Simulation summary

| formula | symmetry | system | theory | remark | result | observed |
|---|---|---|---|---|---|---|
| K3Sb (potassium antimonide) | P6_3/mmc | - | PBE+D3(BJ) | - | calculated E_g 0.50 eV | band gap = 1.1 eV (hexagonal, Na3As type, n-type) |
| B2 TiRu | Pm-3m | - | DFT-r2SCAN | - | electron-phonon coupling strength λ 0.130; electronic MFP λ_e (T = 300 K) 37.02 nm | - |
| NiAs-type CuSn | - | (0001) plane strained biaxially by +2.4% | DFT-PBEsol | - | density of electronic states g(E) within roughly 0.2 eV on either side of the Fermi level 0.322 states/eV per atom; average Fermi velocity 11.22 10⁵ m/s; unscreened plasma energy averaged over polarisation directions 8.154 eV; intraband plasma frequency ω_p (E ∥ ab) 8.461 eV; c-axis unscreened plasma energy 7.501 eV; direction-averaged ρλ 9.025 10⁻¹⁶ Ω m² | - |
| ordered Hg0.5Zn0.5Se | R3m | - | PET-OMAD-S (machine-learned potential) | - | G_VRH 19.65 GPa; Young's modulus (Voigt–Reuss–Hill average) 52.66 GPa; elastic modulus C11 82.82 GPa; elastic modulus C12 39.01 GPa; elastic modulus C13 37.94 GPa; elastic modulus C33 99.68 GPa | - |
| half-Heusler NiSiTi | - | - | DFT-r2SCAN | - | volume per atom 14.2 Å^3/atom | NiSiTi (Pnma): volume = 13.19 Å³/atom (diffraction) |
| As2Cd2Sr | P-3m1 | - | PET-OMAD-S (machine-learned potential) | - | G_VRH 28.49 GPa; Young's modulus (Voigt–Reuss–Hill average) 72.16 GPa; elastic modulus C11 100.7 GPa; elastic modulus C12 34.99 GPa; elastic modulus C13 29.89 GPa; elastic modulus C33 77.55 GPa | - |
| rutile SnO2 | P42/mnm | -3% biaxial strain in the (001) plane, other dimensions held | DFT-PBEsol | - | average distance from each atom to its closest neighbor 2.004 Å; shortest center-to-vertex distance in the O coordination polyhedron 2.004 Å; maximum first-shell O–neighbour separation r_max 2.047 Å | - |
| cubic rhenium trioxide | - | P = 10 GPa | DFT-PBEsol | - | lowest zone-center optical phonon frequency (negative if imaginary) 362.0 cm^-1 | - |
| LiAsF6 (lithium hexafluoroarsenate) | R-3 | - | DFT-PBEsol | without LO-TO splitting | highest optical phonon frequency at Γ 665 cm^-1 | highest zone-centre phonon = 712 cm⁻¹ (powder, infrared absorption) |
| L10 NiZn | - | - | DFT-r2SCAN | - | density of electronic states g(E) within roughly 0.2 eV on either side of the Fermi level 0.282 states/eV per atom; average Fermi velocity 8.048 10⁵ m/s | - |
| B2 BePd | Pm-3m | - | DFT-PBEsol | - | volume per atom 10.9 Å^3/atom | volume = 11.13 Å³/atom (diffraction) |
| NiGa | Pm-3m | on the lattice of RuGa | MACE-MPA-0 (machine-learned potential) | - | incompressibility 70 GPa | - |
| NaPd | Fd-3m | - | DFT-r2SCAN | - | volume per atom 17.7 Å^3/atom | - |
| nickeline (nickel arsenide) | - | P = 15 GPa | DFT-PBEsol | - | lowest zone-center optical phonon frequency (negative if imaginary) 146.9 cm^-1 | - |
| CaGaGeH | P3m1 | - | PET-OMAD-S (machine-learned potential) | without LO-TO splitting | highest optical phonon frequency at Γ 1177 cm^-1 | - |
| Cd5Mg | P-62m | - | DFT-PBE | doubtful: it includes the strain energy of another functional's geometry | ΔE_mix vs. P63/mmc Cd and P63/mmc Mg -40.61 meV per atom | - |
| MgSO4 (magnesium sulfate) | I-4 | - | DFT-PBEsol | - | incompressibility 11 GPa | MgSO4 (Cmcm): bulk modulus = 64.11 GPa (neutron powder diffraction to 6.4 GPa at room temperature) |
| Y2C (diyttrium carbide) | R-3m | - | DFT-PBEsol | - | lowest zone-center optical phonon frequency (negative if imaginary) 134.9 cm^-1; ab-plane electron-phonon resistivity at room temperature 39.25 μΩ-cm; phonon-induced electrical resistivity in the c direction at room temperature 104.8 μΩ-cm; electron-phonon coupling strength λ 0.285; electronic MFP λ_e (T = 300 K) 4.110 nm | resistivity = 217 μΩ cm (polycrystal, 300 K), resistivity = 446 μΩ cm (293 K) |
| sphalerite zinc telluride | - | (001) plane strained biaxially by +0.5% | DFT-PBEsol | - | D_calc 5.723 g/cm^3; average distance from each atom to its closest neighbor 2.630 Å; shortest center-to-vertex distance in the Te coordination polyhedron 2.630 Å; maximum first-shell Te–neighbour separation r_max 2.630 Å | unstrained ZnTe (zincblende, F-43m): density = 5.636 g/cm³ |
| Ga2Y | P6/mmm | (0001) plane strained biaxially by +3.6% | PET-OMAD-S (machine-learned potential) | - | energy difference ΔE with respect to the unstrained lattice 19.31 meV per atom; mean in-plane stress (negative in compression) 2.563 GPa | - |
| TiGa | Pm-3m | - | DFT-PBE | - | calculated E_g 0.00 eV | - |
| Sr4S3O | Pm-3m | - | DFT-PBE | - | formation energy from the elements -2.15 eV atom⁻¹ | - |
| TaWMoAs3 | P3m1 | - | optB86b-vdW | - | formation energy from the elements -0.19 eV atom⁻¹ | - |
| orthorhombic silicon disulfide | - | (100) plane strained biaxially by +2.4% | HSE06@PBE | - | calculated E_g 3.71 eV | - |
| Ta | Im-3m | +1% biaxial strain in the (001) plane, other dimensions held | DFT-r2SCAN | - | ρλ perpendicular to the c-axis 4.470 10⁻¹⁶ Ω m²; (ρλ)_c 4.333 10⁻¹⁶ Ω m²; energy difference ΔE with respect to the unstrained lattice 4.992 meV per atom; mean in-plane stress (negative in compression) 4.199 GPa | - |
| Ni3Cu3Sn2 | P-6m2 | - | DFT-PBE | - | volume per atom 14.1 Å^3/atom | - |
| Hf2Ni3S2 | R-3m | - | DFT-PBE | - | formation energy from the elements -0.52 eV atom⁻¹ | - |
| Re3Ta2 | R-3m | - | DFT-PBEsol | - | lowest zone-center optical phonon frequency (negative if imaginary) 140.6 cm^-1; ab-plane electron-phonon resistivity at room temperature 13.76 μΩ-cm; phonon-induced electrical resistivity in the c direction at room temperature 13.35 μΩ-cm; electron-phonon coupling strength λ 0.518; electronic MFP λ_e (T = 300 K) 7.045 nm | - |
| galena (lead sulfide) | - | +3% (001) biaxial strain, out-of-plane dimension fixed | DFT-PBEsol | - | energy difference ΔE with respect to the unstrained lattice 20.89 meV per atom; mean in-plane stress (negative in compression) 4.045 GPa | - |
| wurtzite cadmium sulfide | P6_3mc | P = 2 GPa | DFT-PBEsol | - | calculated minimum direct band gap 1.152 eV | CdS (wurtzite, P63mc) at ambient pressure: band gap = 2.53 eV (300 K) |
| AlB2P2Sb | I-4m2 | - | PET-OMAD-S (machine-learned potential) | - | lowest zone-center optical phonon frequency (negative if imaginary) 135.8 cm^-1 | - |
| marcasite iron disulfide | Pnnm | +3% uniaxial deformation along [001] | GW (G0W0 from PBE) | - | calculated minimum direct band gap 0.928 eV | - |